Simulation summary

At the DFT (r2SCAN) level, Hf substituting for Lu in Lu2Si2O7 in C2/m (1 in 6) shows a cell length a of 6.774 Å, a unit-cell parameter b of 8.891 Å, a unit-cell parameter c of 4.653 Å, a ⟨d⟩ from the doped site to its 6 NNs of 2.179 Å and a volume change per atom of -0.767 %.
According to DFT (r2SCAN), the point defect Ge_Ga in In3Ga2N5 in #119 (1 out of 10) has a cell length a of 3.377 Å, a unit-cell parameter c of 24.24 Å, a ⟨d⟩ from the doped site to its 4 NNs of 1.910 Å and a volume change per atom of 0.259 %.
According to DFT (r2SCAN), TlO4Br in #62 has a cell length a of 9.187 Å, a unit-cell parameter b of 6.044 Å, a unit-cell parameter c of 7.638 Å, a theoretical density of 5.455 g/cc, a ⟨dNN⟩ of 1.847 Å and a minimum atomic pair distance r_min of 1.630 Å.
According to DFT (r2SCAN), the point defect Ge_As (site 2 of 2) in B3N2As in #156 (1 out of 8) has a cell length a of 2.834 Å, a unit-cell parameter c of 14.26 Å, a ⟨d⟩ from the doped site to its 4 NNs of 1.948 Å and a volume change per atom of -0.400 %.
According to DFT (r2SCAN), the point defect Bi_V in MgVO3 in #63 (1 out of 8) has a cell length a of 5.228 Å, a unit-cell parameter b of 10.13 Å, a unit-cell parameter c of 5.226 Å, an avg. dopant–NN distance of 2.090 Å and a volume change per atom of -0.827 %.
According to DFT (r2SCAN), Pd2AgCu3 in #123 has a cell length a of 3.020 Å, a unit-cell parameter c of 8.930 Å, a theoretical density of 10.43 g/cc, a ⟨dNN⟩ of 2.586 Å and a minimum atomic pair distance r_min of 2.569 Å.
At the DFT (r2SCAN) level, the point defect Pb_Al in Ca2Pd4AlGe3 in #115 (1 out of 4) shows a cell length a of 4.235 Å, a unit-cell parameter c of 10.57 Å, a ⟨d⟩ from the doped site to its 4 NNs of 2.722 Å and a volume change per atom of 1.786 %.
At the DFT (r2SCAN) level, RuCuAl in #216 shows a cell length a of 5.628 Å.
At the DFT (r2SCAN) level, the point defect Pt_Cu in L12 PdCu3 in #221 (1 out of 24) shows a cell length a of 3.687 Å, a ⟨d⟩ from the doped site to its 12 NNs of 2.643 Å and a volume change per atom of 1.170 %.
According to DFT (r2SCAN), Li substituting for Zn in W2Ir3Zn in P4/mmm (1 in 4) has a cell length a of 2.803 Å, a unit-cell parameter c of 10.99 Å, a ⟨d⟩ from the doped site to its 12 NNs of 2.695 Å and a volume change per atom of -0.614 %.
According to DFT (PBEsol), the point defect Pd_Pt in L12 MnPt3 (1 out of 24) has a cell length a of 3.871 Å, a ⟨d⟩ from the doped site to its 12 NNs of 2.736 Å and a volume change per atom of -0.108 %.
At the DFT (r2SCAN) level, Pb substituting for Ir in RhIrB2O6 in R-3 (1 in 4) shows a cell length a of 4.711 Å, a unit-cell parameter c of 14.85 Å, a ⟨d⟩ from the doped site to its 6 NNs of 2.295 Å and a volume change per atom of 4.302 %.
At the DFT (r2SCAN) level, TiRh6Al5 in #65 shows a cell length a of 4.230 Å, a unit-cell parameter b of 12.68 Å and a unit-cell parameter c of 6.034 Å.
According to DFT (r2SCAN), Al substituting for Si in Co2HfSi2 in I4/mmm (1 in 10) has a cell length a of 3.716 Å, a unit-cell parameter c of 9.560 Å, a ⟨d⟩ from the doped site to its 5 NNs of 2.294 Å and a volume change per atom of 1.026 %.
At the DFT (r2SCAN) level, Ge substituting for Al in ScTiCu4GaAl in P4/mmm (1 in 4) shows a cell length a of 4.264 Å, a unit-cell parameter c of 6.105 Å, a ⟨d⟩ from the doped site to its 8 NNs of 2.609 Å and a volume change per atom of -0.083 %.
At the DFT (r2SCAN) level, Cl substituting for S (site 4 of 4) in a sheet of Hf3TiS4Se4 (1 in 12) shows a cell length a of 3.667 Å, a unit-cell parameter b of 12.67 Å, a separation of the outermost nuclei along the surface normal of 3.212 Å, a ⟨d⟩ from the doped site to its 3 NNs of 2.720 Å and a change in the in-plane area per atom of 0.056 %.
At the DFT (r2SCAN) level, Co4PdNi3 in C2/m shows a cell length a of 16.41 Å, a unit-cell parameter b of 2.522 Å, a unit-cell parameter c of 4.373 Å, a theoretical density of 9.547 g/cc, a ⟨dNN⟩ of 2.448 Å and a lattice angle β of the conventional cell of 95.20 °.
According to DFT (r2SCAN), InGa4As5 in #8 has a cell length a of 13.48 Å, a unit-cell parameter b of 4.066 Å and a unit-cell parameter c of 9.964 Å.
According to DFT (r2SCAN), the point defect Sb_Ag in silver aluminum sulfide in #156 (1 out of 9) has a cell length a of 3.528 Å, a unit-cell parameter c of 7.000 Å, a ⟨d⟩ from the doped site to its 4 NNs of 2.915 Å and a volume change per atom of 2.797 %.
According to DFT (PBEsol), the point defect Y_Lu (site 1 of 2) in LuBi3O6 in #148 (1 out of 4) has a cell length a of 10.11 Å, a unit-cell parameter c of 11.14 Å, a ⟨d⟩ from the doped site to its 6 NNs of 2.250 Å and a volume change per atom of 0.455 %.
According to DFT (r2SCAN), Pt4AuZn10 in #12 has a cell length a of 7.277 Å, a unit-cell parameter b of 4.202 Å and a unit-cell parameter c of 17.19 Å.
According to DFT (r2SCAN), the point defect Pt_Fe (next to 8 Fe) in Fe5Al in #12 (1 out of 20) has a cell length a of 4.029 Å, a unit-cell parameter b of 12.08 Å, a unit-cell parameter c of 3.021 Å, a ⟨d⟩ from the doped site to its 8 NNs of 2.587 Å and a volume change per atom of 1.983 %.
According to HSE06+D3, La2PbI2 in #12 has a cell length a of 8.032 Å, a unit-cell parameter b of 4.653 Å, a unit-cell parameter c of 11.29 Å, a theoretical density of 5.982 g/cc, a ⟨dNN⟩ of 3.261 Å and an average bond length from Pb to its 6 closest atoms of 3.230 Å.
At the DFT (r2SCAN) level, MgNi5P2 in #71 shows a cell length a of 3.443 Å, a unit-cell parameter b of 6.379 Å, a unit-cell parameter c of 8.798 Å, a theoretical density of 6.525 g/cc, a ⟨dNN⟩ of 2.231 Å and a minimum atomic pair distance r_min of 2.144 Å.
According to DFT (r2SCAN), Tl3WO3F3 in #146 has a cell length a of 6.502 Å, a unit-cell parameter c of 15.10 Å, a theoretical density of 8.126 g/cc, a ⟨dNN⟩ of 2.170 Å and an average bond length from Tl to its 6 closest atoms of 2.818 Å.
At the DFT (r2SCAN) level, LaZnAs2 in #129 shows a cell length a of 4.162 Å, a unit-cell parameter c of 10.30 Å, a theoretical density of 6.593 g/cc, a ⟨dNN⟩ of 2.786 Å and a minimum atomic pair distance r_min of 2.576 Å.
At the DFT (r2SCAN) level, the point defect As_N in Sc3InN2 in #194 (1 out of 12) shows a cell length a of 3.285 Å, a unit-cell parameter c of 20.16 Å, a ⟨d⟩ from the doped site to its 6 NNs of 2.511 Å and a volume change per atom of 3.736 %.
At the DFT (r2SCAN) level, Pt2Ni2Cu5Al in #5 shows a cell length a of 4.455 Å, a unit-cell parameter b of 13.06 Å, a unit-cell parameter c of 4.486 Å, a theoretical density of 11.47 g/cc, a ⟨dNN⟩ of 2.506 Å and a lattice angle β of the conventional cell of 109.0 °.
According to rVV10, the point defect Ga_Mo (site 2 of 3) in Mo3VSe3Te5 in #156 (1 out of 9) has a cell length a of 3.539 Å, a unit-cell parameter c of 27.47 Å, a ⟨d⟩ from the doped site to its 6 NNs of 2.768 Å and a volume change per atom of 1.782 %.
Experiment gives BaRuO3 (R-3m) a = 5.737, c = 21.593 Å (9-layer polytype, single crystal, 90 K, single-crystal X-ray diffraction). According to DFT (r2SCAN), 9R-barium ruthenate in #166 has a cell length a of 5.754 Å, a unit-cell parameter c of 21.58 Å, a theoretical density of 6.919 g/cc, a ⟨dNN⟩ of 2.169 Å and an average bond length from Ba to its 12 closest atoms of 2.920 Å.
According to DFT (r2SCAN), Mn substituting for Nb in LiNbO2 in P63/mmc (1 in 8) has a cell length a of 2.903 Å, a unit-cell parameter c of 10.39 Å, a ⟨d⟩ from the doped site to its 6 NNs of 2.169 Å and a volume change per atom of -0.400 %.
According to r2SCAN+D3(BJ), the point defect Y_Bi (site 2 of 2) in SrBi2O4 in #12 (1 out of 8) has a cell length a of 18.96 Å, a unit-cell parameter b of 4.320 Å, a unit-cell parameter c of 5.995 Å, a ⟨d⟩ from the doped site to its 4 NNs of 2.173 Å and a volume change per atom of -2.708 %.